First-principles data

compound  symmetry  system  theory  remark  formation energy per atom [eV per atom]  experiment
Hg₂OS  I4̄2d  -  r2SCAN meta-GGA  -  -0.20  -
Ba₂BO₃Br  P321  -  HSE06 hybrid DFT  -  -2.78  -
Sn₄Si₉C  Cm  -  HSE06 hybrid DFT  -  0.27  -
PtCoSi₄  P4/mmm  -  DFT-LDA  -  -0.56  -
SnAlAuSe₄  C2  ordered, space group C2  DFT-LDA  -  -0.37  -
triniobium aluminide  P4/mmm  -  r2SCAN meta-GGA  -  -0.20  Nb3Al (Pm-3n): formation enthalpy = -77 kJ/mol (powder, 298 K, Knudsen effusion vapour pressure)
GaInPd₂ScLa  P2/m  -  SevenNet-0 (machine-learned potential)  -  -0.79  -
Pt2FeNi  Imm2  -  SevenNet-0 (machine-learned potential)  -  -0.12  -
In₃Ga₅N₇As  P3m1  -  r2SCAN meta-GGA  doubtful: it includes the strain energy of another functional's geometry  -0.25  -
Pt₂Se₃  R3̄m  -  rev-vdW-DF2  -  -0.34  -
MoW₂S₄Te₂  Cm  -  DFT-LDA  doubtful: it includes the strain energy of another functional's geometry  -0.74  -
TlCs₂Br₃  Immm  -  vdW-DF2  -  -1.94  -